Calculated properties

We ran DFT (PBEsol) on Al5Ga2As7 in C2 (C2 order with 43% unlike pairs) and found that its ΔHf is -0.40 eV atom⁻¹.

We ran DFT-LDA on Mg2CdZnO4 in P4mm (remark: doubtful: it includes the strain energy of another functional's geometry) and found that its ΔHf is -2.15 eV atom⁻¹.

We ran DFT (r2SCAN) on PdPtSi in F-43m (remark: doubtful: it includes the strain energy of another functional's geometry) and found that its ΔHf is 0.03 eV atom⁻¹.

We ran DFT (PBEsol) on GeTiO4 in P321 and found that its ΔHf is -2.28 eV atom⁻¹.

When MnTe in P63/mmc is calculated with PET-OMat-S (machine-learned potential) (remark: doubtful: it relaxed to a cell whose proportions differ from the given one's by over 8%), the ΔHf is -0.12 eV atom⁻¹. As measured, it has a formation enthalpy of -109 kJ/mol, or -0.563 eV per atom (at 298 K, from electromotive forces at 300–450 K).

We ran DFT (PBE) on Cd3Zr in Pm-3m and found that its ΔHf is -0.11 eV atom⁻¹.

When HfSi3C2Ge2 in Amm2 is calculated with PET-OMat-S (machine-learned potential), the ΔHf is 0.19 eV atom⁻¹.

We ran DFT (PBE) on L10 PdCo (spins ferromagnetic) and found that its ΔHf is 0.08 eV atom⁻¹.

We ran DFT (PBEsol) on Sn4Ag2HfCa in P4/mmm and found that its ΔHf is -0.30 eV atom⁻¹.

When NiPt2CoSi2 in R3m is calculated with DFT (r2SCAN), the ΔHf is -0.14 eV atom⁻¹.

When HfWN2 in P-6m2 is calculated with DFT-LDA (remark: doubtful: it includes the strain energy of another functional's geometry), the ΔHf is -1.13 eV atom⁻¹.

We ran PET-OMat-S (machine-learned potential) on ordered PtGe0.25Si0.75 in Pm and found that its ΔHf is -0.61 eV atom⁻¹.

When ordered HfTa0.5Nb0.5N2 in P-6m2 (P-6m2 order with 20% unlike pairs) is calculated with PET-MAD-S 1.6 (machine-learned potential), the ΔHf is -1.61 eV atom⁻¹.

We ran PBE+D3(BJ) on ordered HfPtS0.5Se3.5 in P3m1 and found that its ΔHf is -0.88 eV atom⁻¹.

When SnPbSSe in Pmm2 is calculated with DFT (PBE), the ΔHf is -0.48 eV atom⁻¹.

When BiCaS2F in P4/nmm is calculated with PBE+D3(BJ), the ΔHf is -1.89 eV atom⁻¹.

When Sc3B5N8 in P3m1 is calculated with DFT-LDA (remark: doubtful: it includes the strain energy of another functional's geometry), the ΔHf is -0.97 eV atom⁻¹.

We ran DFT (PBEsol) on ordered PtNi3Ge0.5Si1.5 in Pm and found that its ΔHf is -0.54 eV atom⁻¹.

We ran DFT-LDA on Co3PtTe4 in P2/m (remark: doubtful: it includes the strain energy of another functional's geometry) and found that its ΔHf is -0.11 eV atom⁻¹.

We ran TPSS on SnHfSr2O6 in P4/mbm (remark: doubtful: it includes the strain energy of another functional's geometry) and found that its ΔHf is -2.89 eV atom⁻¹.

We ran PET-OMat-S (machine-learned potential) on Bi2Ag3K3 in P-6m2 and found that its ΔHf is 0.00 eV atom⁻¹.

We ran r²SCAN+rVV10 on TaLaBa2O6 in R-3 and found that its ΔHf is -3.44 eV atom⁻¹.

When AgSb2GaSe5 in P3m1 is calculated with PW91 (remark: doubtful: it includes the strain energy of another functional's geometry), the ΔHf is -0.25 eV atom⁻¹.

When MoNbO4 in Cmmm is calculated with DFT (PBE), the ΔHf is -2.20 eV atom⁻¹.